HSE06 run on triclinic Cu₃Cr₄P₆O₂₄ (010) [P1̄], top layer O, then CrO₂, from the bulk band edges finished: ionization potential = 7.95 eV
r²SCAN run on orthorhombic Hg₂GeO₄ (100) [Fddd], top layer 2 O, then Hg₂Ge, from the bulk band edges finished: ionization potential = 7.08 eV
HSE06 run on trigonal MgCaBaF₆ (101̄2) [P3̄1c], top layer F, then 2 F, from the bulk band edges finished: ionization potential = 9.77 eV
HSE06 run on orthorhombic Ba₃As₄ (010) [Fdd2], top layer BaAs, then BaAs₂, from the bulk band edges finished: ionization potential = 3.46 eV
HSE06 run on ilmenite-type calcium tin oxide (101̄4), top layer O, then 2 O, from the bulk band edges finished: ionization potential = 7.84 eV [lab value: CaSnO3 (Pnma): ionisation energy 8.207 eV (film, 17 nm, in situ UPS)]
HSE06 run on orthorhombic CuYO₃ (110) [Pnma], top layer a half layer of O, then a half layer of O and Y, from the bulk band edges finished: ionization potential = 7.79 eV
r²SCAN run on MgZn3S4 [P-43m], (110) surface, ending in MgZnS2 over Zn2S2, from the bulk band edges finished: ionization potential = 6.26 eV
r2SCAN+U run on gaspéite (nickel(II) carbonate), (011̄8) surface plane, top layer O, then NiCO, from the bulk band edges finished: ionization potential = 7.28 eV
HSE06 run on monoclinic TiBa₂S₄ (101̄) [P2₁/m], top layer Ba, then S, from the bulk band edges finished: ionization potential = 4.96 eV
HSE06 run on orthorhombic La₄As₂O₃S₆ (110) [Iba2], top layer S, then As, S and La, from the bulk band edges finished: ionization potential = 6.77 eV
HSE06 run on Mg6HfS8 [Fm-3m], (210) surface, ending in HfS2 (out of Mg2HfS4) over Mg4S4, from the bulk band edges finished: ionization potential = 6.42 eV
r²SCAN run on Ba2Cu2ThS5 [C2/m], (100) surface, ending in Ba over S, from the bulk band edges finished: ionization potential = 3.88 eV
r²SCAN run on tetragonal ZrBaN₂ (100) [P4/nmm], top layer ZrBaN2, then ZrBaN2, from the bulk band edges finished: ionization potential = 2.89 eV
HSE06 run on orthorhombic phosphorus heptabromide (PBr₇) [Pnma], (011) surface plane, top layer a half layer of Br, then Br, Br, PBr, Br, Br, PBr, Br, Br, 2 Br and Br, from the bulk band edges finished: ionization potential = 6.80 eV
HSE06 run on tetragonal Sn₂CdBeAs₄ (101) [I4̄], top layer a half layer of Cd, then As, from the bulk band edges finished: ionization potential = 5.00 eV
r2SCAN+rVV10 run on triclinic CdKGeAs₂ (100) [P1̄], top layer K, then K and 2 As, from the bulk band edges finished: ionization potential = 2.76 eV
HSE06 run on monoclinic Ba₂SiTe₄ (001) [P2₁/m], top layer Ba, then Te, from the bulk band edges finished: ionization potential = 4.18 eV
HSE06 run on monoclinic UPb₂TeO₈ (001) [P2₁/c], top layer O, then Pb, from the bulk band edges finished: ionization potential = 6.60 eV
r2SCAN+rVV10 run on beta-tellurium dioxide (021) [Pbca], top layer O, then Te, from the bulk band edges finished: ionization potential = 5.87 eV
r2SCAN+U run on huntite-type samarium ferroborate (112̄3), top layer O (out of BO), then a half layer of B, Sm, a half layer of O, O, O, a half layer of Fe, BO, 2 O, a half layer of O and Fe, from the bulk band edges (remark: 4f levels left out) finished: ionization potential = 6.96 eV
r²SCAN run on MgScRhO4 [Imma], (101) surface, ending in half a plane of Sc over Mg, from the bulk band edges finished: ionization potential = 3.21 eV
r²SCAN run on monoclinic AlCuTeS (110) [Cc], top layer Cu, then Te and Cu, from the bulk band edges finished: ionization potential = 4.96 eV
r²SCAN run on tetragonal GaNi₂Ti₂Sb (101) [I4̄2d], top layer a half layer of Ni, then TiSb, Ni and TiGa, from the bulk band edges finished: ionization potential = 4.50 eV
r²SCAN run on orthorhombic CaBa₂F₆ (110) [Immm], top layer F, then 2 F, from the bulk band edges finished: ionization potential = 7.76 eV
r2SCAN+rVV10 run on monoclinic Hg₅CsCl₁₁ (110) [C2/m], top layer Cl (out of HgCl), then Hg, from the bulk band edges finished: ionization potential = 7.78 eV
HSE06 run on monoclinic KHTeOF₄ (001) [P2₁], top layer O, then HF, from the bulk band edges finished: ionization potential = 8.34 eV
HSE06 run on KAlH4P4O14 [P-1], (-122) surface, ending in H (out of HPO) over HO2 (out of HPO6), HPO, PO4 (out of HPO6), KAl, HPO6, PO (out of HPO) and HPO, from the bulk band edges finished: ionization potential = 8.00 eV
r2SCAN+rVV10 run on monoclinic CuBiCaSe₃ (001) [P2₁/m], top layer Se, then BiSe, from the bulk band edges finished: ionization potential = 4.91 eV
HSE06 run on monoclinic Si₂SeS₃ (201̄) [Cm], top layer S, then Se, from the bulk band edges finished: ionization potential = 6.60 eV
r2SCAN+U run on double perovskite MoMnBa₂O₆ (110), top layer 2 O, then Ba₂MnMoO₂, from the bulk band edges finished: ionization potential = 5.02 eV
HSE06 run on monoclinic BiNdBa₂O₆ (100) [C2/m], top layer O, then 2 Ba, from the bulk band edges (remark: 4f levels left out) finished: ionization potential = 5.18 eV
r²SCAN run on orthorhombic distrontium germanide (101) [Pnma], top layer SrGe, then Sr, from the bulk band edges finished: ionization potential = 2.93 eV